With HSE06, we obtain for the (010) surface of CuHg2InSe4 (Cm) (8.4 Å film) a calculated direct band gap of 1.459 eV.

With GW (G0W0@PBEsol), we obtain for AlB3N2P2 (Cm) a calculated direct band gap of 2.876 eV and a median optical transition energy E_med of 7.055 eV.

With HSE06, we obtain for a (11-20) slab of Br6GeScTl (P312) (10.5 Å thick) a calculated direct band gap of 3.783 eV.

With HSE06, we obtain for a (11-20) slab of GaSe2Y (R-3m) (4.0 Å thick) a calculated direct band gap of 2.553 eV.

Calculations on a (11-20) slab of CaHSbZn (R-3m) (4.3 Å thick) with HISS+SOC yield a calculated direct band gap of 2.629 eV.

With HSE06, we obtain for a (001) slab of Ge2Sn (Imma) (slab thickness 12.0 Å, H-passivated) a calculated direct band gap of 0.681 eV.

With r2SCAN, we obtain for a (11-20) slab of BeTe2Zn (P3m1) (6.2 Å thick) a calculated direct band gap of 2.622 eV.

With HSE12, we obtain for a (101) slab of Br2Cl4Rb2Zr (I4/m) (17.9 Å thick) a calculated direct band gap of 5.009 eV. Experimentally, bulk Br2Cl4Rb2Zr (alloy, Fm-3m) has an optical gap of 3.78 eV (optical band gap).